Calculated properties

Formula & Symmetry & System & Theory & Remark & Result & observed \\
\hline
ordered InSe0.75S0.25 & P-6m2 & - & PET-MAD-S 1.6+D3(BJ) (machine-learned potential) & - & shear modulus (Hill average) 15.89 GPa; Young's modulus (Hill average) 40.59 GPa; highest zone-centre vibration of the computed cell 274.2 cm⁻¹; energy relative to the P3m1 order with 17% unlike pairs 0.048 meV/atom & - \\
SnCdSeTe & R3m & - & DFT (LDA) & - & density of states within about 0.2 eV of the Fermi level 0.178 states/eV per atom; mean Fermi velocity 5.136 10⁵ m/s & - \\
β-Ti3Au & - & (001) in-plane biaxial strain of +2% & PET-MAD-S 1.6 (machine-learned potential) & - & energy relative to the unstrained cell 10.94 meV/atom; mean in-plane stress, positive in tension 5.159 GPa & - \\
Li3MnB2O6 & P21/c & - & PBE+U & - & largest spin moment on one atom 3.880 μB & - \\
cesium cobalt hafnium oxide CsCoHfO4 & Imm2 & - & DFT-r2SCAN & - & net magnetic moment 0.00 μB per atom & - \\
barium strontium niobium oxide Ba3SrNb2O9 & P63/mmc & under 2 GPa pressure & DFT-PBE & - & hole mass (harmonic mean over directions) 2.366 m_e & - \\
MoS2 & - & sheet & DFT-PBE & - & work function 5.72 eV & - \\
scandium gallium arsenide Sc3GaAs4 & P3m1 & cell parameters taken from In3GaAs4 & DFT-PBEsol & - & mean distance to the nearest neighbour 2.562 Å; mean distance from the Sc site to its 4 nearest neighbours 2.609 Å & - \\
D022 HfAl3 & I4/mmm & - & r²SCAN+rVV10 & - & formation energy -0.42 eV per atom & - \\
Cd2MoSiO6 & Fm-3m & - & DFT (LDA) & doubtful: it includes the strain energy of another functional's geometry & formation energy -1.93 eV per atom & - \\
YScB2S6 & R-3 & - & DFT-PBEsol & - & hole mass (harmonic mean over directions) 0.586 m_e & - \\
lead zirconium oxide PbZrO3 & Pnma & - & DFT-PBEsol & - & volume 13.9 Å³ per atom & PbZrO3 (Pbam): volume 14.25 Å³/atom (300 K, diffraction) \\